With HSE06+D3, we obtain for rhombohedral S2Sb2Se (R-3m) (biaxially strained by -1.5% in the (0001) plane) a lowest optical phonon at the zone centre (negative if imaginary) of 56.73 cm⁻¹.
Calculations on BaO (F-43m) with r²SCAN+D3(BJ)-ATM yield a mean electronic relative permittivity of 3.555, a long-wavelength refractive index (mean over directions) of 1.885 and a birefringence (extraordinary less ordinary index) of 0.000. Experiment gives BaO (Fm-3m) an electronic permittivity of 3.9 (from n squared) and a refractive index of 1.98 (at 589 nm, made by fusion).
Calculations on triclinic PSe4Y (P-1) (under an applied pressure of 1.5 GPa) with HSE06+D3 yield a lowest optical phonon at the zone centre (negative if imaginary) of 56.68 cm⁻¹.
Calculations on orthorhombic ordered In0.4Ga0.4Al0.2As (Imm2) with r²SCANh yield a volume of 24.7 Å³/atom.
With HISS, we obtain for monoclinic Ca5NbO6 (C2/m) (remark: doubtful: a missing or small moment may come from starting with too little spin, or none) a calculated band gap of 0.00 eV.
With DFT (PBEsol), we obtain for orthorhombic GeO4Zr (Cmmm) (remark: without LO-TO splitting) a highest zone-center phonon of 781 cm-1. As measured, GeO4Zr (I41/a) has a highest zone-centre phonon of 802 cm⁻¹ (powder, Raman spectroscopy).
Calculations on Ta2CrCu (Fm-3m) with DFT (PBEsol) yield a formation energy of 0.12 eV/atom.
Calculations on rhombohedral CaO6SeZn2 (R3) with HSE06 hybrid DFT yield a calculated band gap of 3.66 eV.
With optB86b-vdW, we obtain for B6As3PSb2 (P1) (remark: doubtful: it includes the strain energy of another functional's geometry) a formation energy of 0.09 eV/atom.
Calculations on orthorhombic AlGa5P4Sb2 (Pmm2) with MACE-MPA-0 (machine-learned potential) yield an elastic Debye temperature of 332.6 K.
With r2SCAN meta-GGA, we obtain for Cd3ZnSTe3 (P3m1) a lowest optical phonon at the zone centre (negative if imaginary) of 25.06 cm⁻¹.
With DFT (PBEsol), we obtain for orthorhombic MoSiTi (Ima2) a longitudinal speed of sound in a polycrystal of 7.322 km/s, a transverse speed of sound in a polycrystal of 4.141 km/s and an elastic Debye temperature of 561.7 K.
Calculations on tetragonal CuNi2Sn (I4/mmm) with HSE06 hybrid DFT (remark: doubtful: it relaxed to a cell whose proportions differ from the given one's by over 8%) yield a lowest optical phonon at the zone centre (negative if imaginary) of 155.3 cm⁻¹.
Calculations on monoclinic Ga2Se3 (biaxially strained by +4.5% in the (010) plane) with r2SCAN meta-GGA yield a longest distance from Se to its first shell of neighbours of 2.528 Å and a strain normal to the (010) plane of -1.920 %.
With HSE06 hybrid DFT, we obtain for orthorhombic Al3As5B2 (Imm2) (in the unit cell of Al3B2P5) a calculated smallest direct gap of 0.780 eV.
Calculations on monoclinic NiV5 (P2/m) with HISS (remark: without LO-TO splitting) yield a highest zone-center phonon of 324 cm-1.